When Y6PbSn [P4/mmm] is calculated with PBE, the volumetric mass density is 6.226 g/cm³, the nearest-neighbor distance averaged over all atoms is 3.414 Å, the lattice parameter a is 4.859 Å, the cell parameter along the c axis is 9.708 Å and the average of the 12 shortest interatomic distances from the Y site is 3.435 Å.
When AlSb [F-43m] (biaxial ε<sub>∥</sub> = -3%, (001) plane) is calculated with SevenNet-l3i5+D3(BJ) (machine-learned potential), the E<sub>strain</sub> is 8.093 meV/atom and the average in-plane stress (σ<sub>xx</sub> + σ<sub>yy</sub>)/2 (tensile > 0) is -1.486 GPa.
We ran PBEsol on NaMgNdHg [F-43m] (-2% uniaxial strain along [001]) (remark: not the ground state) and found that its electronic DOS in a window of about ±0.2 eV centered on the Fermi energy is 2.362 states/eV per atom, its average Fermi velocity is 1.209 10⁵ m/s, its spin polarization near E<sub>F</sub> is 58.66 %, its largest on-site spin moment is 3.285 Bohr magnetons, its E<sub>strain</sub> is 0.577 meV/atom and its uniaxial stress σ (positive in tension) is -0.317 GPa.
We ran WC on FePtNi<sub>2</sub> [Pmmm] (biaxial ε<sub>∥</sub> = -0.8%, (001) plane) and found that its magnetization M is 1.07 μB per atom.
When hexagonal Mg<sub>2</sub>Ni [P6<sub>2</sub>22] (P = 15 GPa) is calculated with SevenNet-0 (machine-learned potential), the volume is 14.8 Å³/atom. In experiments on Mg2Ni (P6222) at ambient pressure, the volume is 17.25 Å³/atom (diffraction).
When ordered PtGe<sub>0.5</sub>Si<sub>0.5</sub> [P2<sub>1</sub>/m] is calculated with MACE-MPA-0 (machine-learned potential), the volume is 15.9 Å³/atom.
When a 2D sheet of GeBiSbTe4 (strained +2% along both in-plane axes) is calculated with PBE0@PBE, the calculated band gap is 1.16 eV.
We ran LDA on ordered Ta<sub>0.5</sub>Nb<sub>0.5</sub>N [P3m1] and found that its electronic DOS in a window of about ±0.2 eV centered on the Fermi energy is 0.251 states/eV per atom and its average Fermi velocity is 3.325 10⁵ m/s.
When Li4H3O3Br [P21/m] is calculated with PBE, the lattice parameter a is 5.458 Å, the lattice constant b is 7.630 Å, the cell parameter along the c axis is 6.552 Å, the volumetric mass density is 1.936 g/cm³, the nearest-neighbor distance averaged over all atoms is 1.475 Å and the conventional-cell β is 93.84 deg. In the lab, Li4H3O3Br (phase not stated) shows a density of 1.85 g/cm³ (solid close to the peritectic temperature of 289 C).
We ran PET-OMat-S (machine-learned potential) on BeGeP<sub>2</sub> [I-42d] (-3% strain applied along the [001] axis) and found that its E<sub>strain</sub> is 5.671 meV/atom and its uniaxial stress σ (positive in tension) is -3.373 GPa.
We ran PBEsol on Ir<sub>5</sub>Ni<sub>3</sub>Ge<sub>4</sub> [Pmm2] (P = 6 GPa) and found that its lattice parameter a is 3.958 Å, its lattice constant b is 5.272 Å, its cell parameter along the c axis is 7.543 Å, its volumetric mass density is 15.06 g/cm³, its nearest-neighbor distance averaged over all atoms is 2.432 Å and its shortest Ni–neighbor distance in the first coordination shell is 2.297 Å.
When wurtzite AlN [P6<sub>3</sub>mc] is calculated with rev-vdW-DF2, the volume is 10.6 Å³/atom. In the lab, AlN (P63mc) shows a volume of 10.43 Å³/atom (diffraction).
We ran PBEsol on TiVO<sub>4</sub> [P-42<sub>1</sub>m] (+2% strain applied along the [110] axis) and found that its volume is 10.1 Å³/atom.
We ran PET-OMat-S+D3(BJ) (machine-learned potential) on NaGaSi2O6 [C2/c] (+0.75% uniaxial strain along [010]) and found that its volume is 10.7 Å³/atom. When unstrained NaGaSi2O6 (C2/c) is measured, the volume is 10.42 Å³/atom (235 K, diffraction).
We ran PBEsol on TaNb4P5 [P-6m2] (+1% biaxial strain in the (0001) plane) and found that its E<sub>strain</sub> is 2.345 meV/atom and its average in-plane stress (σ<sub>xx</sub> + σ<sub>yy</sub>)/2 (tensile > 0) is 2.436 GPa.
We ran PBE on RbAgI<sub>2</sub> [P-3m1] and found that its lowest Γ-point phonon frequency excluding acoustic modes (imaginary reported as negative) is 32.11 cm^-1.
When Si<sub>2</sub>CGe [Cm] (+1% strain applied along the [100] axis) is calculated with PBE, the lattice parameter a is 11.06 Å, the lattice constant b is 3.109 Å, the cell parameter along the c axis is 11.23 Å, the volumetric mass density is 3.909 g/cm³, the nearest-neighbor distance averaged over all atoms is 2.077 Å and the shortest Si–neighbor distance in the first coordination shell is 1.902 Å.
When NaAg<sub>2</sub>PS<sub>4</sub> [P-42c] is calculated with PBE (remark: doubtful: it includes the strain energy of another functional's geometry), the energy difference ΔE with respect to the I-42m ordered configuration is 47.95 meV/atom.
We ran PET-OMat-S (machine-learned potential) on wurtzite InAs [P63mc] (+0.5% biaxial strain in the (11-20) plane) (remark: without LO-TO splitting) and found that its highest-frequency Γ mode without LO–TO splitting is 198 cm^-1. In experiments on InAs (P63mc), the highest zone-centre phonon is 217.2 cm⁻¹ (nanostructure, 78 K, Raman scattering).
When Cd<sub>2</sub>SnGeO<sub>6</sub> [R3] is calculated with PBE, the calculated band gap is 1.11 eV.
When SnSi3C4 [P-43m] (+1% uniaxial strain along [111]) is calculated with LDA, the E<sub>strain</sub> is 1.628 meV/atom and the uniaxial stress σ (positive in tension) is 4.628 GPa.
When orthorhombic NbW2ReS8 [Pmm2] (+1.6% uniaxial deformation along [001]) is calculated with PBEsol, the calculated lowest direct bandgap is 1.305 eV.
We ran PBE on ordered Mg<sub>0.5</sub>Zn<sub>0.5</sub>O [Cmmm] (biaxial ε<sub>∥</sub> = -1.6%, (001) plane) and found that its volume is 12.6 Å³/atom.
We ran PBE on Ba<sub>2</sub>ZrTiO<sub>6</sub> [Fm-3m] (P = 15 GPa) and found that its lattice parameter a is 8.042 Å, its volumetric mass density is 6.509 g/cm³, its nearest-neighbor distance averaged over all atoms is 2.142 Å, its shortest Ti–neighbor distance in the first coordination shell is 1.952 Å, its maximum distance from Ti to its first-shell neighbors is 1.952 Å and its ΔV/V<sub>0</sub> is -7.732 %.